compound & symmetry & case & experimental value & functional & remark & result \\
\hline
Cs2SrCaCl6 & Fm-3m & - & - & DD-RSH-CAM & - & theoretical electronic band gap 8.51 eV \\
Sc2HfN2 & Immm & - & - & PET-OMat-S (machine-learned potential) & - & bulk modulus K 145 GPa \\
BaInSiH & P3m1 & - & - & mTASK & - & theoretical minimum direct band gap 1.676 eV \\
BaCdCu2Zn & I-4m2 & - & - & DFT (PBEsol) & doubtful: it relaxed to a cell whose proportions differ from the given one's by over 8%; without LO-TO splitting & highest phonon wavenumber at q = 0 (without LO–TO splitting) 162 cm-1 \\
ZrTi2TaGe2 & P4mm & - & - & PET-OMat-S (machine-learned potential) & - & bulk modulus K 141 GPa \\
CsY2TlSe4 & P-6m2 & - & - & SCAN & - & theoretical minimum direct band gap 2.705 eV \\
SrCaAg4S4 & C2/m & - & - & MS-B86bl & - & average volume per atom 22.0 Å³ per atom \\
KSnAs & R3m & - & - & DFT (LDA) & - & theoretical minimum direct band gap 0.616 eV \\
Ga4AlAs5 & I-4 & - & - & hybrid DFT (HSE06) & - & average distance from each atom to its closest neighbor 2.460 Å; lattice parameter a 8.986 Å; unit-cell parameter c 5.683 Å; average As-site bond length (4 nearest neighbors) 2.461 Å \\
YNaSe2 & P-3m1 & - & - & DFT (r2SCAN) & - & average volume per atom 26.0 Å³ per atom \\
WZn2Ga & P4/mmm & - & - & DFT (r2SCAN) & without LO-TO splitting & highest phonon wavenumber at q = 0 (without LO–TO splitting) 231 cm-1 \\
TaCoRh & C2/m & -1.5% biaxial strain in the (001) plane & - & optB86b-vdW & - & average volume per atom 13.6 Å³ per atom \\
Li3Tl2Br5 & C2/m & +0.5% biaxial strain in the (001) plane & - & DFT (r2SCAN) & - & distance from Br to its farthest first-shell neighbor 2.859 Å; out-of-plane strain normal to (001) -0.427 % \\
TiCo2ZnGe2 & P-3m1 & - & - & DFT (r2SCAN) & - & electronic DOS in a window of about ±0.2 eV centered on the Fermi energy 0.648 states/eV per atom; free-carrier plasma energy averaged over all directions 3.447 eV; free-carrier plasma energy in the ab plane 3.319 eV; c-axis Drude plasma frequency 3.690 eV; ρ0λ averaged over transport directions 14.22 10⁻¹⁶ Ω m²; product of resistivity and electron mean free path in the ab plane 15.81 10⁻¹⁶ Ω m² \\
Mg2GaAsN4 & Pmn2_1 & - & - & PET-MAD-S 1.6 (machine-learned potential) & - & bulk modulus K 150 GPa \\
In3Ga3As4Sb2 & P3m1 & - & - & DFT (PBEsol) & - & elastic constant C44 24.82 GPa; Poisson's ratio (Hill) 0.280; calculated Vickers hardness (empirical relation) 4.262 GPa; aggregate compressional wave velocity VP 4.082 km/s; isotropic aggregate VS 2.258 km/s; Debye temperature from elastic constants 248.4 K \\
platinum (Pt) & - & +1% biaxial strain in the (110) plane & - & GFN1-xTB (tight binding) & - & energy relative to the unstrained structure -1.623 meV/atom; direction-averaged in-plane stress σip (positive for tension) -0.515 GPa \\
CuBS2 & I-42d & - & optical gap = 3.61 eV (at an unstated temperature, by diffuse reflectance, on a powder) & DSH & - & theoretical electronic band gap 3.07 eV \\
Ba2Au3Ga & Pmm2 & - & - & hybrid DFT (HSE06) & - & lowest zone-centre optic mode frequency (negative when imaginary) 48.75 cm-1 \\
Sn2TiS3Se3 & P3m1 & - & - & PBEsol+DMFT & - & largest lasting magnetic moment of any d shell in the paramagnetic regime 0.030 μ_B; maximum instantaneous local moment of a d shell 1.431 μ_B \\
ZrV2O4 & Imma & on the lattice of TiV2O4 & - & hybrid DFT (HSE06) & without LO-TO splitting & highest phonon wavenumber at q = 0 (without LO–TO splitting) 806 cm-1 \\
ordered Mg0.2Hg0.8Te & I-4m2 & - & - & r2SCAN+D3(BJ) & - & average volume per atom 34.5 Å³ per atom \\
BaPd2 & P6/mmm & - & - & DFT (PBEsol) & - & Debye temperature from elastic constants 195.7 K \\
SrMgC2O6 & R-3 & +2% biaxial strain in the (0001) plane & - & r2SCAN+D3(BJ) & - & lowest zone-centre optic mode frequency (negative when imaginary) 83.74 cm-1; relative permittivity εr (electronic contribution, averaged over directions) 2.622; polarization-averaged long-wavelength refractive index 1.619; ne − no -0.177 \\